Simulation summary

According to AM05, AuMoZr2 (No. 123) has an average volume per atom of 18.6 Å³ per atom.
At the N12 level, Cu3ScS4 (Cmmm) shows an average volume per atom of 15.1 Å³ per atom.
At the GGA-PBEsol level, Al2GaB2N5 (No. 44) shows an average volume per atom of 8.6 Å³ per atom.
According to GGA-PBEsol, Ga6Ni2Zr3Hf (No. 160) has an average volume per atom of 15.7 Å³ per atom.
According to PBEsol+D3(BJ), Ga2MgGe (No. 123) has an average volume per atom of 17.2 Å³ per atom.
According to r²SCAN, BiLa3O6 (No. 148) has an average volume per atom of 18.1 Å³ per atom.
According to MACE-MPA-0+D3(BJ) (machine-learned potential), Se4O9 (No. 148) has an average volume per atom of 13.3 Å³ per atom.
According to PET-OMat-S (machine-learned potential), PbSi4C (No. 44) has an average volume per atom of 19.6 Å³ per atom.
According to MACE-MPA-0 (machine-learned potential), NaCl-type CdS (+1% equibiaxial strain in (110)) has an average volume per atom of 21.1 Å³ per atom. Measurements on unstrained CdS (F-43m) find a volume of 24.81 Å³/atom (diffraction).
According to r²SCAN, WC-type NbN (P-6m2) (-2% biaxial strain in the (10-10) plane) has an average volume per atom of 10.6 Å³ per atom. Experimentally, unstrained NbN (P-6m2) has a volume of 10.44 Å³/atom (diffraction).
According to GGA-PBEsol, Bi2Se3 (No. 11) (-4.5% equibiaxial strain in (100)) has an average volume per atom of 29.3 Å³ per atom. Experiment gives unstrained Bi2Se3 (R-3m) a volume of 28.38 Å³/atom (diffraction).
According to r²SCAN, V4GaGe (P4/mmm) (-2% biaxial strain in the (001) plane) has an average volume per atom of 13.2 Å³ per atom.